Calculated properties

Within HSE06 hybrid DFT, NaNbO₃ in #26 is found to have a theoretical direct band gap of 3.83 eV. In experiments on it, the optical gap is 3.52 eV (at an unstated temperature, from a diffuse-reflectance Tauc plot, on a powder).
rock-salt MgS in #225 was studied in HSE06 hybrid DFT, where its theoretical direct band gap equals 4.82 eV.
Na3Ga3Te2O12 in Ia-3d was studied in HSE06 hybrid DFT, where its theoretical direct band gap equals 4.00 eV and its theoretical E_g (with SOC) equals 4.00 eV.
Within HSE06 hybrid DFT, AgCuHgSiSe4 in I-4 is found to have a theoretical direct band gap of 0.91 eV, a theoretical E_g (with SOC) of 0.84 eV, a crystallographic density D_x of 6.11 g/cm3 and a decomposition energy (negative if stable) of 6 meV per atom.
Sr₂NbO₃N in #63 was studied in HSE06 hybrid DFT, where its theoretical direct band gap equals 1.51 eV.
rhombohedral Bi2Se3 in R-3m was studied in HSE06 hybrid DFT, where its theoretical direct band gap equals 0.82 eV. As measured, Bi2Se3 (R-3m) has a band gap of 0.27 eV (tetradymite, 298 K).
Within HSE06 hybrid DFT, double perovskite Ca₃TeO₆ is found to have a theoretical direct band gap of 5.82 eV, a crystallographic density D_x of 4.40 g/cm3 and a decomposition energy (negative if stable) of 16 meV per atom.
Within HSE06 hybrid DFT, Mg₃ZnSe₄ in #215 is found to have a theoretical direct band gap of 3.25 eV and a theoretical E_g (with SOC) of 3.11 eV.
Within HSEsol, Y2ZrO5 in Pnma is found to have a theoretical direct band gap of 4.65 eV, a crystallographic density D_x of 6.34 g/cm3 and a decomposition energy (negative if stable) of 23 meV per atom.
CaTi2O5 in Pmmn was studied in r2SCANh, where its theoretical direct band gap equals 4.52 eV, its crystallographic density D_x equals 3.51 g/cm3 and its decomposition energy (negative if stable) equals 24 meV per atom.
Within HSE06 hybrid DFT, SrAg₂SiSe₄ in #23 is found to have a theoretical direct band gap of 1.34 eV.
Within HSE06 hybrid DFT, Sr₂TiSi₂O₈ in #100 is found to have a theoretical direct band gap of 6.18 eV, a theoretical E_g (with SOC) of 6.08 eV, a crystallographic density D_x of 3.78 g/cm3 and a decomposition energy (negative if stable) of 34 meV per atom.